Calculated properties

* Ga₂SeTe, sheet: DFT-HSE06 calculated band gap 2.1 eV
* Al₂CoIr in P4/mmm, +3.6% uniaxial strain along [001], other dimensions held: DFT-PBE calculated band gap 0.0 eV
* AlAs₂In₂Sb in Imm2, +2% uniaxial strain along [001]: PBE+D3 calculated band gap 0.0 eV
* MgSiAs2 in Pna21, on the lattice of MgSiP2: HSE06@PBE calculated band gap 2.1 eV; vs experimental value: unstrained MgSiAs2 (I-42d): band gap = 1.83 eV
* O₆PbSrTi₂ in P4/mmm, +1.5% biaxial strain in the (001) plane: revTPSS calculated band gap 1.9 eV; vs experimental value: Pb0.5Sr0.5TiO3 (alloy): optical gap = 3.55 eV (film)
* NbScSi₂ in Pmc2₁, -1.5% biaxial strain in the (001) plane, other dimensions held: DFT-PBE calculated band gap 0.0 eV
* As₂Ga₂InP in P3m1: DFT-PBEsol (remark: doubtful: the gap is so narrow that the bands may be crossed or inverted) calculated band gap 0.0 eV
* GaIn₂Se₃, sheet: WC calculated band gap 1.6 eV
* Cu₂GaInO₄ in Imm2: DFT (LDA) calculated band gap 0.6 eV
* Ge4S4Te3Se, sheet: DFT-PBEsol calculated band gap 0.0 eV
* O₄SnTe in Cmmm: DFT (LDA) calculated band gap 0.6 eV
* C in Fd-3m: HSE06@PBE calculated band gap 5.2 eV; vs experimental value: band gap = 5.5 eV (diamond, 300 K)
* O₈Ti₃Zr in P-4m2, -2.4% biaxial strain in the (110) plane: DFT-HSE06 calculated band gap 3.5 eV
* Hf2ZrTiN4 in Cmmm, +5.4% shear strain between [001] and [010]: DFT-r2SCAN calculated band gap 0.0 eV
* cubic calcium zirconium trioxide: GW (G₀W₀@LDA) calculated band gap 5.2 eV
* P₂Pb₂S₇ in C2, -1% uniaxial strain along [001]: DFT-PBE calculated band gap 1.7 eV
* BaHfIr₆Si₄ in P6/mmm: DFT-r2SCAN calculated band gap 0.0 eV
* Al₂AsP in R3m, -1.5% uniaxial strain along [0001]: HSE06@PBE calculated band gap 2.1 eV
* Sn2Si3Ge5 in R3m, +1.5% uniaxial strain along [0001]: DFT-PBE calculated band gap 0.0 eV
* O₇SiTiY₂ in Cm: HSEsol calculated band gap 6.1 eV
* GeSb₂SeTe₃, sheet: DFT-PBEsol calculated band gap 0.7 eV
* lead zirconate titanate 50/50 (Pb₂ZrTiO₆) in R3m: GLLB-SC calculated band gap 4.4 eV
* hollandite-type Ir₄KO₈ in I4/m: DFT-PBE calculated band gap 0.0 eV
* zinc monoselenide (ZnSe), +2% uniaxial strain along [111], other dimensions held: B3PW91 calculated band gap 2.4 eV; vs experimental value: unstrained ZnSe (F-43m): band gap = 2.6 eV (0 K)
* Ag₆Cu₆SbSn₃ in Pmm2, -3% biaxial strain in the (001) plane: DFT (LDA) calculated band gap 0.0 eV
* beta-quartz germanium(IV) oxide, at 6 GPa: HSE06@PBE calculated band gap 5.4 eV; vs experimental value: GeO2 (rutile, P42/mnm) at ambient pressure: band gap = 4.68 eV (10 K, optical absorption)
* SnSiO4 in P21, -1.5% uniaxial strain along [001]: HSE06@PBE calculated band gap 5.0 eV
* Al₂B₂O₇Sr in R32: PBE0@PBE calculated band gap 7.2 eV
* corundum-type gallium sesquioxide: DFT (LDA) calculated band gap 2.7 eV; vs experimental value: band gap = 5.1 eV (α, corundum)
* CdSSeSn, sheet, on the lattice of SnGeSSe: AM05 calculated band gap 0.0 eV
* A-type gadolinium sesquioxide: DFT-r2SCAN calculated band gap 4.1 eV; vs experimental value: Gd2O3 (Ia-3): band gap = 5.3 eV (approximate)
* LaAgOS in P3m1: DFT-HSE06 calculated band gap 1.1 eV